Simulation summary

compound; space group; case; functional; remark; result; experimental value
Ti3VO8; C2/m, no. 12; neutral vacancy on the oxygen sublattice (site 1 of 3), supercell size: 36 atoms; DFT-PBEsol; -; "total spin moment per cell 5 Bohr magnetons; largest single-site spin moment (m_max) 1.034 Bohr magnetons"; -
Cu3BiS3; P212121, no. 19; lead dopant on a bismuth site, 1 out of 4; DFT-PBE; -; "lattice parameter a 6.899 Å; lattice constant b 7.837 Å; c-axis length 10.24 Å; average distance from the dopant site to its 3 nearest neighbors 2.776 Å; volume change per atom 0.051 %"; -
Sc4Y2AlGaN8; Fmmm; -; SCAN; -; hole effective mass (harmonic mean over directions) 0.407 m_0; -
Nb2O5; Pmmn; (010) surface, 19.3 Å film; DFT-PBEsol; -; surface energy γ 0.72 J/m2; -
ScInSb2Te6; -; neutral indium on the antimony site (site 1 of 2) in a sheet, supercell size: 20 atoms; DFT-PBEsol; -; "vertical distance between the top and bottom atoms 7.189 Å; mean outward displacement of first-shell atoms from the defect site -0.030 Å; largest atomic shift in the host crystal 0.062 Å"; -
ordered W0.5Mo0.5Se2; Pmmn, no. 59; free-standing 2D crystal, 1-layer-thick film; HSE06@PBE; -; ionization potential 5.33 eV; -
LuIn3; Pm-3m, no. 221; -; PBE+D3; doubtful: it includes the strain energy of another functional's geometry; formation enthalpy -0.38 eV per atom; -
HfC; -; (001) film, about 14 Å thick; DFT-PBE; -; density of states N(E) averaged over approximately E_F ± 0.2 eV 0.128 states/eV per atom; -
Ti2Sb; I4/mmm, no. 139; (001) surface, 7.4 Å thin film; DFT-PBE; -; density of states N(E) averaged over approximately E_F ± 0.2 eV 1.121 states/eV per atom; -
In2AlPAs2; Pm, no. 6; -; PET-MAD-S 1.6 (machine-learned potential); -; volume per atom 25.6 Å3/atom; -
GaAlB2N4; P3m1, no. 156; cadmium dopant on a gallium site, 1 out of 4; MACE-MPA-0 (machine-learned potential); -; substitution energy E_sub 3.80 eV; -
B2 NiMn; -; (110) surface, 4.1 Å thin film; WC; -; magnetization M 2.25 μB/atom; -
ilmenite-type lithium metatantalate; -; -; vdW-DF2; -; "G_VRH 28.26 GPa; isotropic Young's modulus in the Voigt–Reuss–Hill (VRH) scheme 76.01 GPa; elastic modulus C11 212.7 GPa; elastic modulus C12 98.74 GPa; elastic modulus C13 16.84 GPa; elastic modulus C33 114.4 GPa"; "LiTaO3 (R3c): Young's modulus 200 GPa (approximate value); LiTaO3 (trigonal, R3c): shear modulus 92.02 GPa (298 K, Hill average of measured adiabatic single-crystal elastic constants)"
MgZn3O4; P3m1; -; HSE06@PBE; -; "calculated maximum bandgap in the neighbourhood of the Fermi energy 2.966 eV; calculated electronic gap between occupied and empty levels 2.966 eV"; MgZn3O4 (alloy, P63mc): band gap 3.83 eV (film, optical absorption)
AlH3 (aluminum trihydride); Pnnm, no. 58; (001) surface, 8.6 Å thin film; DFT (LDA); doubtful: it includes the strain energy of another functional's geometry; surface energy γ 0.97 J/m2; -
Cr2CoAl; F-43m; (110) surface, 6.1 Å film; DFT-PBE; doubtful; calculated E_gap 0.00 eV; -
Hf3ZrNb4N8; P-6m2; O substituting for N (next to 3 Hf and 3 Nb), 1 in 16; DFT-r2SCAN; -; "lattice parameter a 6.084 Å; c-axis length 5.581 Å; average distance from the dopant site to its 6 nearest neighbors 2.283 Å; volume change per atom 0.208 %"; -
Mn2Fe3Pt3Ni4; Pm, no. 6; -; DFT-PBEsol; -; magnetization M 1.43 μB/atom; -
RuCoSi2Sb2; R3m, no. 160; neutral ruthenium on the antimony site (next to 1 Co, 3 Ru and 6 Si), 24-atom supercell, referenced to the pure elements; DFT-PBEsol; -; formation energy E_f 0.41 eV; -
rock-salt CsCl; Fm-3m; neutral Cl vacancy, 32-atom cell; DFT-PBEsol; doubtful; total spin moment per cell 1 Bohr magnetons; -
Na4PBr; R-3m; -; PBE0; -; calculated electronic gap between occupied and empty levels 1.104 eV; -
ordered Sn0.5Ge0.5Se; Cmc21, no. 36; (110) surface, 8.3 Å thin film; PET-OMat-S (machine-learned potential); -; surface energy γ 0.17 J/m2; -
GaAl2As3; I-4m2, no. 119; (100) surface, 6.1 Å thin film; MACE-MPA-0 (machine-learned potential); -; surface energy γ 0.63 J/m2; -
In3Al2As2Sb3; R3m, no. 160; -; PET-MAD-S 1.6 (machine-learned potential); -; "elastic modulus C44 22.31 GPa; Hill-averaged Poisson ratio 0.289; Vickers hardness H_V from an empirical formula 3.736 GPa; aggregate compressional wave velocity V_P 4.058 km s⁻¹; polycrystalline transverse sound velocity 2.209 km s⁻¹; θ_D from elastic constants 236.3 K"; -
VMn2Al; Fm-3m, no. 225; nickel dopant on an aluminum site, 25% Ni substitution; DFT (LDA); doubtful; "density of states N(E) averaged over approximately E_F ± 0.4 eV 0.970 states/eV per atom; degree of spin polarisation around E_F -42.97 %; total spin moment per cell 11.09 Bohr magnetons; largest single-site spin moment (m_max) 1.819 Bohr magnetons"; -
AlCu; P4/mmm, no. 123; neutral vacancy on the copper sublattice, supercell size: 32 atoms; DFT-r2SCAN; -; "mean outward displacement of first-shell atoms from the defect site -0.028 Å; largest atomic shift in the host crystal 0.146 Å"; -
TiNbRu2; P4/mmm, no. 123; (110) surface, 6.5 Å thin film; DFT-PBE; -; density of states N(E) averaged over approximately E_F ± 0.2 eV 0.767 states/eV per atom; -
B2 W0.5Mo0.5; Pm-3m, no. 221; (110) surface, 4.4 Å thin film; PET-MAD-S 1.6 (machine-learned potential); -; surface energy γ 3.11 J/m2; -
SrPtGe3; I4mm; (100) surface, 9.0 Å film; PET-OMat-S (machine-learned potential); -; surface energy γ 0.66 J/m2; -
PdPb2; I4/mcm, no. 140; -; DFT-PBEsol; -; density of states N(E) averaged over approximately E_F ± 0.4 eV 0.453 states/eV per atom; -
Ag6InSn; P4/mmm, no. 123; neutral vacancy on the silver sublattice (next to 8 Ag, 2 In and 2 Sn), 32-atom supercell, referenced to the pure elements; DFT-r2SCAN; doubtful: it includes the strain energy of another functional's geometry; formation energy E_f 0.39 eV; -
SnBi2Se2Te2; R3m, no. 160; -; rev-vdW-DF2; -; volume per atom 31.1 Å3/atom; -